SCAN gives monoclinic cadmium germanium arsenide (CdGeAs$_{2}$) in #5 a calculated band gap of 0.00 eV. Measurements on CdGeAs2 (I-42d) find a band gap of 0.57 eV.
DFT (PBEsol) gives rhombohedral ordered SnS$_{0.8}$Se$_{0.2}$ in #166 (with the lattice vectors of Pb$_{5}$S$_{4}$Se) a lowest optical phonon at the zone centre (negative if imaginary) of -77.09 cm⁻¹.
DFT (PBEsol) gives W2Ta3 in C2/m (on the lattice of Nb2Ta3) a lowest optical phonon at the zone centre (negative if imaginary) of 99.70 cm⁻¹.
MACE-MPA-0 (machine-learned potential) predicts that monoclinic Ca$_{6}$Te$_{2}$Se$_{3}$ in #12 has a shear modulus (Hill average) of 15.18 GPa, a Young's modulus (Hill average) of 38.69 GPa, a Poisson's ratio (Hill average) of 0.274, a longitudinal speed of sound in a polycrystal of 3.676 km/s, a transverse speed of sound in a polycrystal of 2.050 km/s and an elastic Debye temperature of 217.2 K.